Computed values

Compound  Symmetry  Functional  Atomic volume [Å3/atom]  experimental value
orthorhombic RhSr2O3  Immm, no. 71  r2SCAN  15.0  -
monoclinic PaCeCa2P4  P2/m, no. 10  r2SCAN  24.7  -
tetragonal SnNi14V  P4/mmm, no. 123  r2SCAN  11.2  -
triclinic C16H16N2O  P-1, no. 2  r2SCAN+rVV10  8.6  -
rhombohedral ThRaP2  R-3m, no. 166  r2SCAN+rVV10  30.9  -
orthorhombic In3Mg2Sr3  Immm, no. 71  r2SCAN  30.1  -
rhombohedral Ca3PbC4O12  R32, no. 155  r2SCAN  13.1  -
Pd5PtSb2  Pbam  r2SCAN  16.3  -
monoclinic Na5LiFe2C2O14P2  Pm, no. 6  r2SCAN+U  11.5  -
hexagonal SnIrSc  P-62m, no. 189  r2SCAN  18.8  -
orthorhombic ZrScNaO4  Pmc21, no. 26  r2SCAN  12.2  -
tetragonal Au3La10As8O10  I4/m, no. 87  r2SCAN  21.2  -
cubic PdZr3  Pm-3n, no. 223  r2SCAN  20.5  -
monoclinic ScEuSi2O7  C2, no. 5  r2SCAN  12.4  -
triclinic C17H13NO3  P-1, no. 2  r2SCAN+rVV10  9.3  -
monoclinic germanium(IV) sulfate  C2/m, no. 12  r2SCAN+rVV10  12.3  -
monoclinic PdP2S6  C2, no. 5  r2SCAN+rVV10  20.8  -
monoclinic GaSr3Sb  C2/m, no. 12  r2SCAN+rVV10  36.0  -
Mg2MnPt3  Cmmm  r2SCAN  15.2  -
La3PtGa10  Pmmm  r2SCAN  21.0  -
hexagonal Nb3RhTe6  P6322, no. 182  r2SCAN  24.4  -
rhombohedral manganese(IV) oxide  R-3m, no. 166  r2SCAN+U+rVV10  10.4  MnO2 (P42/mnm): volume = 9.25 Å³/atom (diffraction)
La6As3P2O  C2/m  r2SCAN+rVV10  26.7  -
tetragonal Ni15MnV4  P4/mmm, no. 123  r2SCAN  11.0  -
hexagonal InV4C2P  P-6m2, no. 187  r2SCAN  12.1  -
TaWO4  Cmmm  r2SCAN+U  12.0  -
Cs3KZn2Sn2  Pm  r2SCAN  42.0  -
tetragonal Ga4Au3CuBa2  P-4m2, no. 115  r2SCAN  22.3  -
triclinic C26H22N4O2  P-1, no. 2  r2SCAN+rVV10  9.2  -
monoclinic CaRbPSe4  P21/m, no. 11  r2SCAN+rVV10  28.9  -
tetragonal Au3Mg  I4/mmm, no. 139  r2SCAN  17.3  Au3Mg (Cmcm): volume = 16.92 Å³/atom (diffraction)
cubic NpNaCs2Br6  Fm-3m, no. 225  r2SCAN+rVV10  36.9  -